First-principles data

| Compound | Space group | measured | Method | B0 [GPa] |
|---|---|---|---|---|
| In4Ga2AsP5 | Cm | - | MACE-MPA-0 (machine-learned potential) | 69 |
| Cd3Hg2SeTe4 | I-4m2 | - | Stillinger-Weber (force field) | 44 |
| Al2PN | P-4m2 | - | DFT-PBEsol | 125 |
| Hf3W3C5 | Cm | - | PET-OMat-S (machine-learned potential) | 230 |
| La2Pd4CdPb | P-3m1 | - | PET-MAD-S 1.6 (machine-learned potential) | 81 |
| ZrTa4C5 | Immm | - | MACE-MPA-0 (machine-learned potential) | 360 |
| In9Al2GaTe3Se9 | P31m | - | PBE+D3(BJ) | 26 |
| Sr4BiSb | I4mm | - | SevenNet-0 (machine-learned potential) | 23 |
| Co2RhIr | Pmm2 | - | PET-OMat-S (machine-learned potential) | 160 |
| Ni4GeSi3 | Pm | - | SevenNet-0 (machine-learned potential) | 157 |
| Ti3C2F | P-4m2 | - | DFT-PBEsol | 159 |
| TaMoC2 | P-6m2 | - | DFT-PBEsol | 339 |
| InGaSe2 | C2/m | - | PET-OMat-S+D3(BJ) (machine-learned potential) | 25 |
| zinc-blende GaSb | F-43m | bulk modulus = 57 GPa | DFT-PBE | 45 |
| CdHg3SeTe3 | Cm | - | Stillinger-Weber (force field) | 45 |
| TiMoSi2 | P-6m2 | - | PET-OMat-S (machine-learned potential) | 160 |